First-principles data

Q: What does r2SCAN give for Mo3Ta2 (Fmmm)?
A: The atomic volume is 17 Å³ per atom.

Task: estimate the N12 result for Al4ScY3Ge4 (Cm).
Answer: atomic volume 19 Å³ per atom

Q: What does SevenNet-0+D3(BJ) (machine-learned potential) give for NdCsO2 (R-3m) (pressurized to 8 GPa)?
A: The atomic volume is 18 Å³ per atom.
In the lab, NdCsO2 (P63/mmc) at ambient pressure shows a volume of 20.03 Å³/atom (diffraction).

Q: What does PBEsol give for ZnAuSrBa (R3m)?
A: The atomic volume is 35 Å³ per atom.

Q: What does r2SCAN+SOC give for La3Sb2Te (P-3m1)?
A: The atomic volume is 35 Å³ per atom.

Task: estimate the r2SCAN+rVV10 result for TaSn3S5Se3 (Pm).
Answer: atomic volume 24 Å³ per atom

Q: What does TM give for CaAg4P2 (R-3m)?
A: The atomic volume is 18 Å³ per atom.

Q: What does HSEsol give for BaSbAs (Amm2)?
A: The atomic volume is 31 Å³ per atom.

Q: What does r2SCAN give for GaYCO (R-3m) (-4.5% [1-100] uniaxial strain)?
A: The atomic volume is 13 Å³ per atom.

Q: What does PBEsol give for RhIr5Si4 (C2/m) (ε_biax = +2.4% in the (001) plane)?
A: The atomic volume is 14 Å³ per atom.

Q: What does PBEsol give for CdZr3 (Pm-3m)?
A: The atomic volume is 21 Å³ per atom.

Q: What does LDA give for AlNaH4 (Cmcm)?
A: The atomic volume is 12 Å³ per atom.
As measured, AlNaH4 (I41/a) has a volume of 11.92 Å³/atom (diffraction).

Q: What does PET-OMAD-S (machine-learned potential) give for CdKSb (P4/nmm)?
A: The atomic volume is 31 Å³ per atom.

Q: What does HSE06 give for NbRu2Cu (Fm-3m)?
A: The atomic volume is 14 Å³ per atom.

Task: estimate the AM05 result for V2RbCsN4 (F-43m) (+2% [110] uniaxial strain).
Answer: atomic volume 18 Å³ per atom

Task: estimate the optB88-vdW result for Pd2Au2Zn (I4/mmm).
Answer: atomic volume 16 Å³ per atom